{"compound": "Nb7Ni6 mu phase", "system": "uniaxial strain ∥ [1-100]: -2%", "method": "DFT (PBEsol)", "mean atomic volume [Å3/atom]": 13.9}
{"compound": "CsCl-type CoFe", "method": "PBEsol+SOC", "net spin moment [μ_B/atom]": 2.25, "measured": "saturation moment per atom 2.42 μB (magnetization)"}
{"compound": "Nb2MoRu4Ag", "space_group": "No. 123", "system": "-1% (001) biaxial strain", "method": "r2SCAN meta-GGA", "strain perpendicular to the (001) plane [%]": 1.953}
{"compound": "TcF6", "space_group": "No. 162", "method": "r²SCAN+D3(BJ)", "crystal density [g/cm3]": 3.829, "average nearest-neighbor distance [Å]": 1.826, "cell parameter a [Å]": 4.841, "length of lattice vector c [Å]": 4.527, "mean distance between the technetium site and the 6 closest atoms [Å]": 1.826, "measured": "TcF6 (cubic, Im-3m): density 3 g/cm³ (298 K)"}
{"compound": "33R-SiC", "system": "at p = 8 GPa", "method": "DFT (PBEsol)", "me* [m0]": 0.47, "measured": "SiC (phase not stated) at ambient pressure: electron mass 0.6 m_e (mean value)"}
{"compound": "SrRuFeO6", "space_group": "No. 163", "method": "PBEsol+DMFT", "calculated VBM–CBM gap [eV]": 0.57}
{"compound": "Ba4Zr3TiO12", "space_group": "No. 123", "system": "at p = 8 GPa", "method": "r²SCAN+rVV10", "calculated VBM–CBM gap [eV]": 2.31}
{"compound": "BeMg3S2Se2", "space_group": "R3m", "system": "-1.5% biaxial strain in the (10-10) plane", "method": "TASK", "me* [m0]": 0.43}
{"compound": "RbSeO2F", "space_group": "No. 11", "method": "r2SCAN meta-GGA", "formation energy [eV atom⁻¹]": -1.68}
{"compound": "Cu2SiSe3", "space_group": "Cc", "system": "-1.6% biaxial strain in the (010) plane", "method": "HSE06 hybrid DFT", "calculated VBM–CBM gap [eV]": 1.54}
{"compound": "Co10NiPtAl4", "space_group": "No. 44", "system": "uniaxial strain ∥ [100]: -4.5%", "method": "PBEsol+DMFT", "max. long-lived d moment (PM state) [μ_B]": 0.627, "maximum short-time (τ = 0) d-shell moment [μ_B]": 1.531, "effective mass enhancement": 1.923}
{"compound": "Ta4CrMo", "space_group": "No. 38", "method": "MACE-MPA-0 (machine-learned potential)", "lowest Γ-point phonon frequency excluding acoustic modes (imaginary reported as negative) [cm⁻¹]": 103.0}
{"compound": "SbI3", "space_group": "No. 162", "method": "r²SCAN+rVV10", "bulk modulus B [GPa]": 12}
{"compound": "Sr2LuO3F", "space_group": "No. 129", "system": "with the lattice vectors of Sr2ScO3F", "method": "HSE06 hybrid DFT", "calculated direct band gap [eV]": 4.718}
{"compound": "Pb4SbAsBr2", "space_group": "No. 119", "system": "+4.5% (001) biaxial strain", "method": "rev-vdW-DF2", "calculated VBM–CBM gap [eV]": 0.00}
{"compound": "Cu2CoSnS4", "space_group": "No. 42", "system": "uniaxial strain ∥ [010]: -1%", "method": "DFT (PBEsol)", "longest S bond length in the first coordination shell [Å]": 2.474, "average lateral strain [%]": 0.341}
{"compound": "SrAsH", "space_group": "No. 160", "system": "-0.75% (0001) biaxial strain", "method": "r²SCAN-L", "strong-absorption edge at α = 10 × 10⁴ cm⁻¹ [eV]": 2.058, "reflectivity R(λ = 589 nm) [%]": 29.41, "refractive index n (λ = 589 nm)": 3.277, "589 nm extinction coefficient": 0.527, "refractive index n (λ = 193 nm)": 1.740, "193 nm extinction coefficient": 1.814}
{"compound": "Cd2Zn2Se3Te", "space_group": "No. 156", "method": "r2SCAN meta-GGA", "elastic constant C33 [GPa]": 103.4, "elastic constant C44 [GPa]": 15.86, "Poisson's ratio from the Hill-averaged bulk and shear moduli": 0.337, "polycrystalline P-wave velocity [km s⁻¹]": 3.748, "polycrystalline transverse sound velocity [km s⁻¹]": 1.857, "elastic Debye temperature θD [K]": 206.7}
{"compound": "Pt6Mn5Fe", "space_group": "No. 12", "method": "HSE06 hybrid DFT", "remark": "doubtful", "mean atomic volume [Å3/atom]": 15.5}
{"compound": "FeNi3Ag", "space_group": "No. 63", "method": "r2SCAN meta-GGA", "net spin moment [μ_B/atom]": 1.00}
{"compound": "CrFePt2", "space_group": "No. 51", "method": "DFT (PBEsol)", "remark": "doubtful", "mean atomic volume [Å3/atom]": 13.1}
{"compound": "KNbS2", "space_group": "P-6m2", "method": "HSE06 hybrid DFT", "calculated direct band gap [eV]": 1.628, "G_Hill [GPa]": 49.99, "E_VRH [GPa]": 123.7, "elastic constant C11 [GPa]": 152.4, "elastic constant C12 [GPa]": 52.46, "elastic constant C13 [GPa]": 32.15}
{"compound": "Hf3V2Se9Te", "space_group": "No. 156", "method": "MS-B86bl", "net spin moment [μ_B/atom]": 0.15}
{"compound": "ordered GaSe0.75S0.25", "space_group": "No. 8", "system": "[010], [100] shear strain component = +0.75%", "method": "r²SCAN+D3(BJ)", "mh* (harmonic average over directions) [m0]": 0.359, "strain energy per atom [meV atom⁻¹]": 0.054, "shear stress component [GPa]": 0.088}